DFT results

Task: estimate the DFT (LDA) result for cubic ZrO2 (Fm-3m) (at 4 GPa).
Answer: V/N 10.4 A^3/atom
As measured, ZrO2 (Fm-3m) at ambient pressure has a volume of 11.34 Å³/atom (diffraction).

Task: estimate the PBE0@PBE result for monoclinic GeCO4 (Cc) (at the lattice parameters of SiCO4).
Answer: calculated VBM–CBM gap 7.18 eV